In4 Ni3 Pt1 (space group R3, rhombohedral) by GGA-PBE => mass per unit volume 10.23 g/cc, average distance from each atom to its closest neighbor 2.666 Å, a-axis lattice constant 7.376 Å, unit-cell parameter c 8.579 Å, mean bond length between the In site and its 13 nearest neighbours 2.956 Å
Zr2GeSiO8 (space group I-4) by GGA-PBE => mass per unit volume 5.459 g/cc, average distance from each atom to its closest neighbor 1.801 Å, a-axis lattice constant 4.844 Å, unit-cell parameter c 10.66 Å, mean bond length between the Zr site and its 8 nearest neighbours 2.226 Å
Al2 Ga5 N7 (space group R-3m, rhombohedral) by GGA-PBE => mass per unit volume 6.337 g/cc, average distance from each atom to its closest neighbor 2.101 Å, a-axis lattice constant 2.980 Å, unit-cell parameter c 51.18 Å, mean bond length between the Ga site and its 6 nearest neighbours 2.123 Å
perovskite KCoF3 (space group Pm-3m) by GGA-PBEsol => mass per unit volume 3.958 g/cc, average distance from each atom to its closest neighbor 2.177 Å, a-axis lattice constant 4.021 Å, mean bond length between the Co site and its 6 nearest neighbours 2.011 Å; vs measured: density = 3.821 g/cm³ (cubic perovskite, 298 K, X-ray density), a = 4.08 Å (perovskite, cubic perovskite cell)
Ge1 Si3 Ta1 Ti3 (space group Pm, monoclinic) by GGA-PBE => mass per unit volume 6.514 g/cc, average distance from each atom to its closest neighbor 2.504 Å, a-axis lattice constant 5.057 Å, lattice parameter b 3.646 Å, unit-cell parameter c 7.104 Å, lattice parameter β (conventional cell) 110.5 degrees
H2 Li1 N1 (space group P42/ncm, tetragonal) by PBE+D3(BJ) => mass per unit volume 1.369 g/cc, average distance from each atom to its closest neighbor 1.291 Å, a-axis lattice constant 3.564 Å, unit-cell parameter c 8.769 Å, shortest interatomic distance involving Li 2.069 Å; vs measured: H2 Li1 N1 (tetragonal, I-4): density = 1.18 g/cm³
TiZr2S4Se2 (space group P-3m1) by PBE+D3(BJ) => mass per unit volume 4.480 g/cc, average distance from each atom to its closest neighbor 2.538 Å, a-axis lattice constant 3.583 Å, unit-cell parameter c 17.22 Å, mean bond length between the Zr site and its 6 nearest neighbours 2.599 Å
Fe1 La2 O6 Ti1 (space group Amm2, orthorhombic) by r²SCAN => mass per unit volume 4.049 g/cc, average distance from each atom to its closest neighbor 1.936 Å, a-axis lattice constant 7.256 Å, lattice parameter b 6.226 Å, unit-cell parameter c 8.669 Å, mean bond length between the La site and its 3 nearest neighbours 2.317 Å
Bi1 Mn1 Na1 (space group P4/nmm, tetragonal) by r²SCAN => mass per unit volume 6.063 g/cc, average distance from each atom to its closest neighbor 2.998 Å, a-axis lattice constant 4.537 Å, unit-cell parameter c 7.635 Å, mean bond length between the Na site and its 8 nearest neighbours 3.373 Å; vs measured: a = 4.571, c = 7.743 Å (neutron powder diffraction)
Co2 Pt1 Si6 (space group Immm, orthorhombic) by GGA-PBEsol => mass per unit volume 6.564 g/cc, average distance from each atom to its closest neighbor 2.323 Å, a-axis lattice constant 3.815 Å, lattice parameter b 5.604 Å, unit-cell parameter c 11.39 Å, mean bond length between the Pt site and its 8 nearest neighbours 2.473 Å
O4 Ta1 V1 (space group Cmmm, orthorhombic) by GGA-PBE => mass per unit volume 7.275 g/cc, average distance from each atom to its closest neighbor 2.000 Å, a-axis lattice constant 6.610 Å, lattice parameter b 6.738 Å, unit-cell parameter c 3.032 Å, mean bond length between the V site and its 6 nearest neighbours 2.021 Å
Ba2 O6 Pb1 Sn1 (space group P4/mmm, tetragonal) by GGA-PBE => mass per unit volume 7.404 g/cc, average distance from each atom to its closest neighbor 2.283 Å, a-axis lattice constant 4.272 Å, unit-cell parameter c 8.558 Å, mean bond length between the Pb site and its 5 nearest neighbours 2.153 Å
VS2 (space group P-3m1) by PBE+D3(BJ) => mass per unit volume 3.994 g/cc, average distance from each atom to its closest neighbor 2.331 Å, a-axis lattice constant 3.139 Å, unit-cell parameter c 5.608 Å, mean bond length between the V site and its 6 nearest neighbours 2.331 Å; vs measured: a = 3.22, c = 5.75 Å
Pt1 Si1 Ti1 (space group Pnma, orthorhombic) by GGA-PBEsol => mass per unit volume 10.32 g/cc, average distance from each atom to its closest neighbor 2.463 Å, a-axis lattice constant 6.301 Å, lattice parameter b 3.780 Å, unit-cell parameter c 7.327 Å, mean bond length between the Pt site and its 4 nearest neighbours 2.430 Å; vs measured: a = 6.335, b = 3.801, c = 7.336 Å (powder XRD, on the paper's own axes)
cubic potassium metatantalate by GGA-PBEsol => mass per unit volume 7.006 g/cc, average distance from each atom to its closest neighbor 2.160 Å, a-axis lattice constant 3.990 Å, mean bond length between the Ta site and its 6 nearest neighbours 1.995 Å; vs measured: density = 7.012 g/cm³ (cubic perovskite), a = 3.989 Å (perovskite, cubic, 298 K)
C2 N3 Zr5 (space group I4/mmm, tetragonal) by GGA-PBEsol => mass per unit volume 7.109 g/cc, average distance from each atom to its closest neighbor 2.277 Å, a-axis lattice constant 3.254 Å, unit-cell parameter c 23.04 Å, mean bond length between the Zr site and its 6 nearest neighbours 2.302 Å
ordered InTe0.25Se0.25S0.5 (space group P3m1, trigonal), P3m1 order with 12% unlike pairs by PBE+D3(BJ) => mass per unit volume 5.180 g/cc, average distance from each atom to its closest neighbor 2.649 Å, a-axis lattice constant 4.033 Å, unit-cell parameter c 33.23 Å
α-elemental tin, -1% biaxial strain in the (001) plane by GGA-PBEsol => mass per unit volume 5.738 g/cc, average distance from each atom to its closest neighbor 2.816 Å, shortest Sn–neighbor distance in the first coordination shell 2.816 Å, longest Sn–neighbour distance in the first coordination sphere 2.816 Å, strain perpendicular to the (001) plane 1.047 %; vs measured: unstrained Sn (grey, diamond, Fd-3m): density = 5.75 g/cm³ (298 K)
K3As (space group Fm-3m) by GGA-PBEsol => mass per unit volume 2.478 g/cc, average distance from each atom to its closest neighbor 3.471 Å, a-axis lattice constant 8.017 Å, mean bond length between the As site and its 8 nearest neighbours 3.471 Å; vs measured: K3As (P63/mmc): density = 2.14 g/cm³
Al4 Cu1 Pt3 (space group R3, rhombohedral) by GGA-PBE => mass per unit volume 10.71 g/cc, average distance from each atom to its closest neighbor 2.583 Å, a-axis lattice constant 6.918 Å, unit-cell parameter c 8.491 Å, mean bond length between the Cu site and its 7 nearest neighbours 2.624 Å
ordered Sc0.5Ga0.375Al0.125N (space group P3m1, trigonal) by GGA-PBEsol => mass per unit volume 4.333 g/cc, average distance from each atom to its closest neighbor 1.989 Å, a-axis lattice constant 3.317 Å, unit-cell parameter c 21.23 Å, mean bond length between the Sc site and its 4 nearest neighbours 2.056 Å
Mn6ZnInC2 (space group P4/mmm) by GGA-PBEsol => mass per unit volume 7.934 g/cc, average distance from each atom to its closest neighbor 2.061 Å, a-axis lattice constant 3.829 Å, unit-cell parameter c 7.622 Å, mean bond length between the In site and its 12 nearest neighbours 2.754 Å
ordered Ta0.75Nb0.25C (space group C2/c, monoclinic) by GGA-PBE => mass per unit volume 12.63 g/cc, average distance from each atom to its closest neighbor 2.235 Å, a-axis lattice constant 10.98 Å, lattice parameter b 6.335 Å, unit-cell parameter c 5.486 Å, lattice parameter β (conventional cell) 109.5 degrees
Rh1 Ru11 (space group Pmm2, orthorhombic) by GGA-PBE => mass per unit volume 12.21 g/cc, average distance from each atom to its closest neighbor 2.649 Å, a-axis lattice constant 2.719 Å, lattice parameter b 12.89 Å, unit-cell parameter c 4.716 Å, mean bond length between the Rh site and its 12 nearest neighbours 2.699 Å
PtPd2 (space group Cmcm) by GGA-PBE => mass per unit volume 14.71 g/cc, average distance from each atom to its closest neighbor 2.774 Å, a-axis lattice constant 3.971 Å, lattice parameter b 11.80 Å, unit-cell parameter c 3.930 Å
Al3 As2 P1 (space group Imm2, orthorhombic) by GGA-PBEsol => mass per unit volume 3.283 g/cc, average distance from each atom to its closest neighbor 2.401 Å, a-axis lattice constant 3.968 Å, lattice parameter b 11.90 Å, unit-cell parameter c 5.608 Å, mean bond length between the Al site and its 4 nearest neighbours 2.430 Å
In1 Ni2 O6 Sb1 (space group R3, rhombohedral) by GGA-PBEsol (remark: not the ground state) => mass per unit volume 6.798 g/cc, average distance from each atom to its closest neighbor 2.014 Å, a-axis lattice constant 5.225 Å, unit-cell parameter c 13.95 Å, mean bond length between the Sb site and its 6 nearest neighbours 2.019 Å; vs measured: a = 5.216, c = 14.014 Å (ordered corundum derivative (Ni3TeO6 type), powder, hexagonal setting, quoted from earlier experiment)
C1 N1 Ti1 Zr1 (space group P4/mmm, tetragonal) by GGA-PBEsol => mass per unit volume 6.223 g/cc, average distance from each atom to its closest neighbor 2.216 Å, a-axis lattice constant 3.134 Å, unit-cell parameter c 4.485 Å, mean bond length between the Ti site and its 6 nearest neighbours 2.225 Å
TaAl2 (space group Fm-3m) by GGA-PBE => mass per unit volume 6.352 g/cc, average distance from each atom to its closest neighbor 2.712 Å, a-axis lattice constant 6.263 Å, mean bond length between the Ta site and its 8 nearest neighbours 2.712 Å
B2 AlNi (space group Pm-3m, cubic) by GGA-PBEsol => mass per unit volume 6.070 g/cc, average distance from each atom to its closest neighbor 2.478 Å, a-axis lattice constant 2.862 Å, mean bond length between the Ni site and its 8 nearest neighbours 2.478 Å; vs measured: density = 5.86 g/cm³, a = 2.88 Å (CsCl type, 298 K)
C1 Mo3 N5 Zr3 (space group P3m1, trigonal) by GGA-PBE => mass per unit volume 7.944 g/cc, average distance from each atom to its closest neighbor 2.206 Å, a-axis lattice constant 3.171 Å, unit-cell parameter c 15.45 Å, mean bond length between the Zr site and its 6 nearest neighbours 2.271 Å
Hf1 O6 Pb2 Sn1 (space group P4/mmm, tetragonal) by DFT-LDA => mass per unit volume 10.06 g/cc, average distance from each atom to its closest neighbor 2.183 Å, a-axis lattice constant 4.067 Å, unit-cell parameter c 8.055 Å, mean bond length between the Hf site and its 6 nearest neighbours 2.035 Å